Calculated properties

With DFT-PBE, we obtain for Cs2RbGa9 (space group I-4m2) a mass density of 5.005 g cm⁻³, a mean nearest-neighbour distance of 2.871 angstrom, an a-axis length of 6.506 angstrom, a c-axis lattice parameter of 15.35 angstrom, a mean bond length at the Rb site for 16-fold coordination of 3.807 angstrom and a mean bond length at the Cs site for 16-fold coordination of 3.840 angstrom. With DFT-PBE, we obtain for CsRbKScH6 (space group F-43m) a mass density of 2.561 g cm⁻³, a mean nearest-neighbour distance of 2.326 angstrom, an a-axis length of 9.284 angstrom, a mean bond length at the Rb site for 12-fold coordination of 3.298 angstrom and a mean bond length at the Cs site for 12-fold coordination of 3.298 angstrom. Calculations on ordered In0.5Ga1.5NAs (space group Pm) with DFT-PBE yield a mass density of 5.739 g cm⁻³, a mean nearest-neighbour distance of 2.125 angstrom, an a-axis length of 6.072 angstrom, a cell length b of 3.689 angstrom, a c-axis lattice parameter of 6.484 angstrom and a β (conventional cell) of 91.29 deg. With rVV10, we obtain for AlBN2 (space group Amm2) a mass density of 2.437 g cm⁻³, a mean nearest-neighbour distance of 1.559 angstrom, an a-axis length of 6.451 angstrom, a cell length b of 8.494 angstrom, a c-axis lattice parameter of 4.910 angstrom and a mean bond length at the B site for 3-fold coordination of 1.497 angstrom. Calculations on NbW3Se3STe4 (space group Pm) with PBE+D3(BJ) yield a mass density of 8.959 g cm⁻³, a mean nearest-neighbour distance of 2.578 angstrom, an a-axis length of 5.860 angstrom, a cell length b of 3.399 angstrom, a c-axis lattice parameter of 13.25 angstrom and a β (conventional cell) of 91.10 deg. Calculations on RbBS3 (space group P21/c) with DFT (r2SCAN) yield a mass density of 2.677 g cm⁻³, a mean nearest-neighbour distance of 2.213 angstrom, an a-axis length of 7.123 angstrom, a cell length b of 11.92 angstrom, a c-axis lattice parameter of 5.826 angstrom and a β (conventional cell) of 105.1 deg. In experiments on it, a = 7.082, b = 11.863, c = 5.794 Å (X-ray diffraction, on the paper's own axes). With DFT-PBE, we obtain for ordered Ba0.25Sr0.75FCl (space group I4mm) a mass density of 3.993 g cm⁻³, a mean nearest-neighbour distance of 2.738 angstrom, an a-axis length of 6.003 angstrom, a c-axis lattice parameter of 14.26 angstrom, a mean bond length at the Ba site for 4-fold coordination of 2.672 angstrom and a mean bond length at the Sr site for 4-fold coordination of 2.523 angstrom. With DFT-PBEsol, we obtain for ordered PdTe0.5Se0.5S (space group Pc) a mass density of 6.344 g cm⁻³, a mean nearest-neighbour distance of 2.331 angstrom, an a-axis length of 5.717 angstrom, a cell length b of 5.828 angstrom, a c-axis lattice parameter of 7.599 angstrom and a β (conventional cell) of 91.28 deg.